TiMn2Ga3 (space group Cmmm); GGA-PBEsol; incompressibility: 121 GPa
FeNb₂Te₃S₃ (space group Cm, monoclinic); r²SCAN+rVV10 (remark: doubtful: it includes the strain energy of another functional's geometry); ΔH_mix relative to FeNb₂S₆ (C2/m) and FeNb₂Te₆ (C2/m): 0.797 meV per atom
SrTaF₇ (space group P2₁/m, monoclinic), (0 1 0) surface plane, film thickness 14.4 Å; HSE12s; conduction band minimum below the vacuum level: 3.40 eV
NbMo₃Se₄Te₄ (space group P3m1, trigonal), vanadium dopant on a Mo site (next to 6 Se), sublattice concentration 1/9; vdW-DF-cx (remark: doubtful: it includes the strain energy of another functional's geometry); ΔE_sub: -0.23 eV
ScAgTe₂ (space group P-3m1, trigonal), (10-10) surface plane, film thickness 10.8 Å; GGA-PBEsol; computed energy band gap: 0.28 eV
Sc₃Zr₂N₄ (space group R-3m, rhombohedral), (10-11) surface plane, film thickness 11.0 Å; GGA-PBEsol; surface energy γ: 2.80 J/m^2
Bi₂S₂Se (space group Immm, orthorhombic); HSE; unit-cell parameter a: 4.095 angstrom; length of lattice vector b: 5.530 angstrom; unit cell dimension c: 13.24 angstrom; mass density: 6.215 g cm⁻³; average distance from each atom to its closest neighbor: 2.814 angstrom; shortest nearest-neighbor distance: 2.784 angstrom
BaScAuS3 (space group Cmcm), (110) surface, 7.6 Å film; HSE; computed direct band gap: 2.779 eV
Pt₃Ni₅ (space group C2/m, monoclinic), Pb dopant on a Pt site (site 2 of 2), sublattice concentration 1/9; r²SCAN; density of states N(E) averaged over approximately E_F ± 0.4 eV: 0.996 states/eV per atom; spin polarisation of the electronic states near the Fermi level: -61.16 %; total magnetic moment per cell: 13.15 μ_B; highest spin moment of any atom: 0.915 μ_B
Ag₂ZnF₅ (space group Cmcm, orthorhombic), (0 1 0) surface plane, film thickness 10.8 Å; GGA-PBEsol; density of states N(E) averaged over approximately E_F ± 0.2 eV: 0.467 states/eV per atom
CdHg3Zn2S6 (space group P3m1); GGA-PBEsol; E_f: -0.45 eV/atom
Ba3SrO8 (space group Fmmm); GGA-PBEsol; E_f: -1.97 eV/atom
Pd₄SiP (space group I4₁/amd, tetragonal), (1 1 0) surface plane, film thickness 4.0 Å; PET-MAD-S 1.6 (machine-learned potential); surface energy γ: 1.17 J/m^2
orthorhombic PtSi, Bi dopant on a Pt site, sublattice concentration 1/16; rVV10; density of states N(E) averaged over approximately E_F ± 0.4 eV: 0.328 states/eV per atom
Hf₂TiPd₄As₄ (space group P1, triclinic), Zr dopant on a Hf site (15-fold site), sublattice concentration 1/6; optB88-vdW (remark: doubtful: it includes the strain energy of another functional's geometry); ΔE_sub: -0.19 eV
zinc-blende InP (space group F-43m, cubic); r²SCAN; cell volume per atom: 25.8 A^3/atom; vs measured: volume = 25.41 Å³/atom (diffraction)
La2Ag3Cu (space group Pmm2); GGA-PBEsol; Θ_D (elastic): 181.8 K
CoGa3 (space group P42/mnm), (100) surface, 9.3 Å film; GGA-PBEsol; surface energy γ: 1.75 J/m^2
CoPt (space group I4₁/amd, tetragonal); EAM (force field); incompressibility: 243 GPa
Cd₅HgSe₆ (space group Cm, monoclinic), Al dopant on a Cd site (site 4 of 5), sublattice concentration 1/15; r²SCAN; unit-cell parameter a: 16.05 angstrom; length of lattice vector b: 4.335 angstrom; unit cell dimension c: 10.36 angstrom; average distance from the dopant site to its 4 nearest neighbors: 2.435 angstrom; per-atom volume change ΔV/V_0: -0.266 %
Ti₂CoNi₂Si₄ (space group P3m1, trigonal); SevenNet-0 (machine-learned potential); E_f: -0.63 eV/atom
Mg5Bi, (10-10) film, about 8 Å thick ({11-20} on the underlying hexagonal axes), with Al for the outermost Mg; r²SCAN (remark: doubtful); density of states N(E) averaged over approximately E_F ± 0.2 eV: 0.293 states/eV per atom
MgTiIrPt (space group I-4m2, tetragonal), (1 0 0) surface plane, film thickness 6.2 Å; rMS-RPBEl (remark: doubtful: it includes the strain energy of another functional's geometry); surface energy γ: 2.03 J/m^2
Sc₆N₅ (space group C2/m, monoclinic); r²SCAN; density of states N(E) averaged over approximately E_F ± 0.4 eV: 0.202 states/eV per atom
IrFe₆Ru₂ (space group Immm, orthorhombic); PET-OMat-S (machine-learned potential); G_H: 113.9 GPa; Hill Young's modulus E_H: 270.3 GPa; maximum zone-centre vibrational frequency of the computational cell: 253.0 1/cm; ΔH_mix relative to IrRu₈ (I4/mmm) and IrFe₈ (I4/mmm): 29.40 meV per atom; Hill-averaged Poisson ratio: 0.187; isotropic aggregate V_P: 5.058 km/s
GeS (space group Imma, orthorhombic); HSE06+D3; computed energy band gap: 0.81 eV; vs measured: GeS (Pnma): band gap = 1.6 eV
TiAs (space group P213); LDA (remark: doubtful: it includes the strain energy of another functional's geometry); E_f: -0.93 eV/atom; vs measured: TiAs (P63/mmc): formation enthalpy = -35.8 kcal/mol (298 K)
Mg₅Pd₄Sn (space group P4/mmm, tetragonal), Al dopant on a Mg site (site 3 of 3), sublattice concentration 1/20; r²SCAN; ΔE_sub: 0.22 eV
Co3Pt4Ni (space group I4/mmm); HISS (remark: doubtful: the run may have ended in a false, metastable or unconverged electronic or spin state); density of states N(E) averaged over approximately E_F ± 0.2 eV: 0.297 states/eV per atom; spin polarisation of the electronic states near the Fermi level: -32.83 %; highest spin moment of any atom: 2.502 μ_B
rock-salt NpSb; r²SCAN; computed energy band gap: 0.00 eV
Co₃AuSn₂ (space group P-3m1, trigonal), (10-10) surface plane, film thickness 7.5 Å; HSE; computed energy band gap: 0.00 eV
TiSiSb (space group P4/nmm, tetragonal), (1 0 0) surface plane, film thickness 7.2 Å; r²SCAN; density of states N(E) averaged over approximately E_F ± 0.2 eV: 0.641 states/eV per atom